Computed values

orthorhombic Zn2AlNO2 (Cmc21, No. 36) by PBEsol => lowest optical phonon at the zone centre (negative if imaginary) 111.6 cm⁻¹
orthorhombic FeAsO4 (Pmn21, No. 31) by HSE06 (remark: not the ground state) => largest spin moment on one atom 4.266 μB [experimental value: FeAsO4 (P21/c): ordered moment 4.01 μB (for Fe, 4.2 K, time-of-flight neutron powder diffraction)]